DFT results

Q: What does HSE06+D3 give for trigonal TeAsBr (P3m1, no. 156)?
A: The theoretical VBM–CBM gap is 1.50 eV.

Q: What does r²SCAN+D3(BJ) give for trigonal SnV3S5Te3 (P3m1, no. 156)?
A: The density of electronic states g(E) within roughly 0.4 eV on either side of the Fermi level is 0.405 states/eV per atom, the spin polarization near the Fermi level is 12.36 % and the maximum spin magnetic moment on a single atom is 1.278 Bohr magnetons.

Q: What does HSEsol give for hexagonal Co4RhNi (P-6m2, no. 187)?
A: The magnetic moment is 1.56 μB/atom.

Task: estimate the PBEsol+DMFT result for Ta3Co7FeAl (P3m1).
Answer: largest lasting magnetic moment of any d shell in the paramagnetic regime 1.073 Bohr magnetons, largest instantaneous d-shell moment m_inst 2.049 Bohr magnetons and m*/m_band 1.641

Task: estimate the rSCAN result for tetragonal Ru2NiAl3 (P4/mmm, no. 123) (on the lattice of Fe2NiAl3).
Answer: density of electronic states g(E) within roughly 0.2 eV on either side of the Fermi level 0.466 states/eV per atom

Task: estimate the r²SCAN+D3(BJ) result for hexagonal TiS2 (P6_3/mmc, no. 194).
Answer: volume per atom 19.2 Å^3/atom
Experimentally, TiS2 (C2/m) has a volume of 39.12 Å³/atom (diffraction).

Task: estimate the DFT (r2SCAN) result for hexagonal AgCu3Au3In (P-6m2, no. 187) (at 3 GPa).
Answer: density of electronic states g(E) within roughly 0.2 eV on either side of the Fermi level 0.212 states/eV per atom

Task: estimate the SevenNet-0 (machine-learned potential) result for HfZrMo6N8 (Fmmm) (remark: without LO-TO splitting).
Answer: maximum zone-center phonon frequency (no LO-TO splitting) 635 cm^-1

Q: What does SevenNet-l3i5 (machine-learned potential) give for orthorhombic BaNiPb2 (Cmcm, no. 63)?
A: The G_H is 5.14 GPa, the Young's modulus E in the Hill approximation is 14.83 GPa, the ν_H is 0.442, the longitudinal sound velocity v_l (polycrystalline) is 2.392 km s⁻¹, the v_t (polycrystal) is 0.774 km s⁻¹ and the Debye characteristic temperature from elastic data is 84.89 K.

Q: What does PBEsol+D3 give for InAlPSb (P3m1) (remark: doubtful: the gap is so narrow that the bands may be crossed or inverted)?
A: The theoretical VBM–CBM gap is 0.14 eV.

Q: What does DFT-PBEsol give for tetragonal Fe2Ni3Cu (P4/mmm, no. 123) (-0.75% biaxial strain in the (110) plane)?
A: The out-of-plane strain normal to (110) is 0.962 %.

Task: estimate the DFT (r2SCAN) result for rhombohedral NiCo2HfO6 (R3, no. 146) (+2.4% biaxial strain in the (0001) plane).
Answer: magnetic moment 0.20 μB/atom

Task: estimate the DFT-PBEsol result for rhombohedral GaAl3P3Sb (R3m, no. 160).
Answer: theoretical VBM–CBM gap 0.48 eV

Q: What does DFT-PBEsol give for rhombohedral Cd5SSeTe3 (R3m, no. 160)?
A: The volume per atom is 31.0 Å^3/atom.

Task: estimate the DFT (r2SCAN) result for monoclinic AgGe2Te3 (C2/c, no. 15) (+1% biaxial strain in the (010) plane).
Answer: largest Ge–ligand distance in the first coordination shell 3.017 angstrom and out-of-plane strain normal to (010) -0.834 %

Q: What does evGW0@r²SCAN give for orthorhombic Cu2CdHfSe4 (Aem2, no. 39)?
A: The theoretical VBM–CBM gap is 0.64 eV.

Task: estimate the hybrid DFT (HSE06) result for ReSTe (F-43m) (+3% biaxial strain in the (111) plane) (remark: doubtful: the gap is so narrow that the bands may be crossed or inverted).
Answer: theoretical direct band gap 0.745 eV

Task: estimate the BEEF-vdW result for orthorhombic Ir2Pd2CoNi3Si4 (Amm2, no. 38) (remark: doubtful: it includes the strain energy of another functional's geometry).
Answer: total energy with respect to the Fmm2-ordered phase 3.964 meV/atom

Task: estimate the G0W0+BSE result for monoclinic Si4H8N2S2 (C2/c, no. 15).
Answer: ground-state direct-exciton binding energy 1.439 eV, lowest bright exciton energy 4.107 eV and RI at 589 nm (incl. excitons) 1.870

Q: What does r²SCAN+SOC give for tetragonal ZrCu6Al (P4/mmm, no. 123) (on the lattice of ZrPt6Al)?
A: The density of electronic states g(E) within roughly 0.2 eV on either side of the Fermi level is 0.540 states/eV per atom.

Task: estimate the hybrid DFT (HSE06) result for orthorhombic NbCu6Al5 (Cmmm, no. 65).
Answer: enthalpy of formation -0.15 eV per atom

Task: estimate the SG4 result for rhombohedral TeO3 (R-3c, no. 167) (-1.6% uniaxial strain along [0001]).
Answer: volume per atom 11.7 Å^3/atom
In the lab, unstrained TeO3 (R-3c) shows a volume of 11.27 Å³/atom (diffraction).

Q: What does evGW0@PBEsol give for Ba2BiTaO6 (R-3) (at 6 GPa)?
A: The theoretical VBM–CBM gap is 3.56 eV.
When Ba2BiTaO6 (R-3) is measured, the band gap is 3.2 eV (film, 40 nm, optical absorption).

Task: estimate the GW (G0W0@r²SCAN) result for monoclinic Se2F (C2/m, no. 12).
Answer: theoretical direct band gap 1.266 eV

Task: estimate the DFT (LDA) result for tetragonal NpAsS (P4/nmm, no. 129).
Answer: density of electronic states g(E) within roughly 0.2 eV on either side of the Fermi level 1.794 states/eV per atom, spin polarization near the Fermi level 86.85 % and maximum spin magnetic moment on a single atom 3.135 Bohr magnetons

Task: estimate the PET-OMat-S (machine-learned potential) result for tetragonal SiPd2 (I4/mmm, no. 139) (+3.38% shear strain between [100] and [001]).
Answer: energy difference ΔE with respect to the unstrained lattice 2.778 meV/atom and shear stress 1.820 GPa

Q: What does DFT (r2SCAN) give for orthorhombic NaAsF4 (Pmn2_1, no. 31) (remark: doubtful: it includes the strain energy of another functional's geometry)?
A: The enthalpy of formation is -2.37 eV per atom.

Task: estimate the DFT (r2SCAN) result for monoclinic La4ScSbSe2 (P2/m, no. 10) (on the lattice of La4BiSbSe2).
Answer: density of electronic states g(E) within roughly 0.2 eV on either side of the Fermi level 0.990 states/eV per atom, G_H 9.97 GPa, Young's modulus E in the Hill approximation 28.03 GPa, ν_H 0.406, longitudinal sound velocity v_l (polycrystalline) 3.332 km s⁻¹ and v_t (polycrystal) 1.326 km s⁻¹

Q: What does hybrid DFT (HSE06) give for hexagonal Hf2S (P6_3/mmc, no. 194) (-0.8% uniaxial strain along [1-100]) (remark: doubtful)?
A: The density of electronic states g(E) within roughly 0.2 eV on either side of the Fermi level is 0.343 states/eV per atom.

Task: estimate the TM result for CdHg3Ge2Si2P8 (C2).
Answer: density of electronic states g(E) within roughly 0.4 eV on either side of the Fermi level 0.182 states/eV per atom

Task: estimate the PET-OMat-S (machine-learned potential) result for AuAl3In2Se8 (P-4).
Answer: elastic tensor component C44 20.63 GPa, ν_H 0.262, longitudinal sound velocity v_l (polycrystalline) 3.339 km s⁻¹, v_t (polycrystal) 1.898 km s⁻¹ and Debye characteristic temperature from elastic data 208.8 K

Q: What does DFT (r2SCAN) give for trigonal CsGeO6Cl (P312, no. 149) (-0.8% uniaxial strain along [11-20])?
A: The volume per atom is 14.7 Å^3/atom.